Calculated properties

hybrid DFT (HSE06) run on tetragonal Ag1 As1 Ga2 Se2 (I-4m2) finished: computed minimum direct band gap = 0.911 eV
DFT (PBEsol) run on tetragonal In1 N4 Sc2 Y1 (P4mm), +0.75% equibiaxial strain in (001) finished: computed minimum direct band gap = 0.338 eV
hybrid DFT (HSE06) run on rhombohedral Ca1 O6 Sc2 Sn1 (R3) finished: computed minimum direct band gap = 5.385 eV
HISS+SOC run on molybdenum trioxide-II (P2_1/m), uniaxial [001] strain of +1.5% finished: computed minimum direct band gap = 4.913 eV; vs observed: MoO3 (orthorhombic alpha-MoO3, Pnma): smallest direct gap 3.2 eV (nanostructure, diffuse reflectance spectroscopy)
DD-r2SCANH run on trigonal Mg1 S3 Zn2 (P3m1), (0001) biaxial strain, ε_∥ = +1%, ε_⊥ = 0 finished: computed minimum direct band gap = 4.073 eV
hybrid DFT (HSE06) run on orthorhombic Cs3 Nb1 O9 Ta2 (Cmmm) finished: computed minimum direct band gap = 2.850 eV
hybrid DFT (HSE06) run on orthorhombic Mg1 O2 Zn1 (C222) finished: computed minimum direct band gap = 3.735 eV; vs observed: Mg1 O2 Zn1 (alloy, P63mc): band gap 4.5 eV (film)
DFT (PBEsol) run on orthorhombic Se4 Sr5 Te1 (Immm), uniaxial [001] strain of +2.4% finished: computed minimum direct band gap = 1.903 eV
r2SCAN+SOC run on monoclinic Al1 As2 In3 Sb2 (C2) finished: computed minimum direct band gap = 0.365 eV
HISS+SOC run on orthorhombic O8 Si1 Sn3 (Cmmm) finished: computed minimum direct band gap = 4.804 eV
hybrid DFT (HSE06) run on wurtzite beryllium oxide finished: computed minimum direct band gap = 9.533 eV; vs observed: band gap 10.59 eV (ground-state structure, not zinc-blende; at Γ)
SCAN run on tetragonal As1 Ga2 In1 P2 (I-4m2), +1.2% equibiaxial strain in (001) finished: computed minimum direct band gap = 1.027 eV
r2SCAN0 run on rhombohedral Cs2 Ge2 O3 (R-3m) finished: computed minimum direct band gap = 2.786 eV
evGW0@r2SCAN run on orthorhombic Ag2 Ca1 Ge1 S4 (I222), uniaxial strain ∥ [100]: +1.5%, transverse dimensions constant finished: computed minimum direct band gap = 2.284 eV
hybrid DFT (HSE06) run on K2Li2ThO4 (C2/m) finished: computed minimum direct band gap = 4.543 eV
DSH run on tetragonal As1 B2 P1 (P-4m2), uniaxial [100] strain of -2.4% finished: computed minimum direct band gap = 1.778 eV
hybrid DFT (HSE06) run on tetragonal Bi1 Cu1 S2 (I-42d) finished: computed minimum direct band gap = 1.508 eV; vs observed: Bi1 Cu1 S2 (Pnma): band gap 1.65 eV
DFT (r2SCAN) run on rhombohedral magnesium gallate (R3m) finished: computed minimum direct band gap = 3.309 eV
HSE06+D3(BJ) run on rhombohedral Hf1 Pt1 Se6 Sn1 (R3) finished: computed minimum direct band gap = 1.767 eV
HSEsol run on In2Ga5P7 (R3m) finished: computed minimum direct band gap = 1.728 eV, harmonic mean of the directional hole effective masses = 0.317 m_0
DFT-LDA run on trigonal Bi2 La1 Li2 Na1 (P-3m1) finished: computed minimum direct band gap = 0.870 eV
r2SCAN+SOC run on orthorhombic Au2 Cs2 S1 Se3 (Amm2) finished: computed minimum direct band gap = 1.410 eV
r2SCAN+rVV10 run on monoclinic Pt1 S3 Se3 Sn2 (Cm) finished: computed minimum direct band gap = 1.437 eV
hybrid DFT (HSE06) run on monoclinic Mg3 Nb2 O8 (C2/m), uniaxial [001] strain of -3% finished: computed minimum direct band gap = 6.187 eV, strain-induced change in total energy = 5.153 meV per atom, σ_uniaxial (tensile > 0) = -4.599 GPa
r2SCANh run on orthorhombic Hf1 O8 Sn3 (Pmmm) finished: computed minimum direct band gap = 3.247 eV
DFT-LDA run on monoclinic H3 Li3 P2 (Pm) finished: computed minimum direct band gap = 1.748 eV
GLLB-SC run on chalcopyrite copper aluminum ditelluride, -2.4% equibiaxial strain in (001) finished: computed minimum direct band gap = 2.522 eV; vs observed: unstrained CuAlTe2 (chalcopyrite, I-42d): band gap 2.06 eV (300 K)
RS-DDH run on monoclinic O8 Sn1 Sr4 Ti1 (C2/m) finished: computed minimum direct band gap = 5.783 eV
hybrid DFT (HSE06) run on scheelite-type BaWO4 (I41/a) finished: computed minimum direct band gap = 6.381 eV
hybrid DFT (HSE06) run on B3 magnesium selenide finished: computed minimum direct band gap = 3.622 eV; vs observed: band gap 4.05 eV (zinc blende, 300 K)
vdW-DF-cx run on tetragonal Rb4 S1 Se1 (P4/mmm), (001) biaxial strain, ε_∥ = +1%, ε_⊥ = 0 finished: computed minimum direct band gap = 1.954 eV
hybrid DFT (HSE06) run on h-boron nitride, at a pressure of 4 GPa finished: computed minimum direct band gap = 5.788 eV; vs observed: BN (hexagonal (layered), P63/mmc): smallest direct gap 6.42 eV (film, 300 K, photocurrent excitation spectroscopy)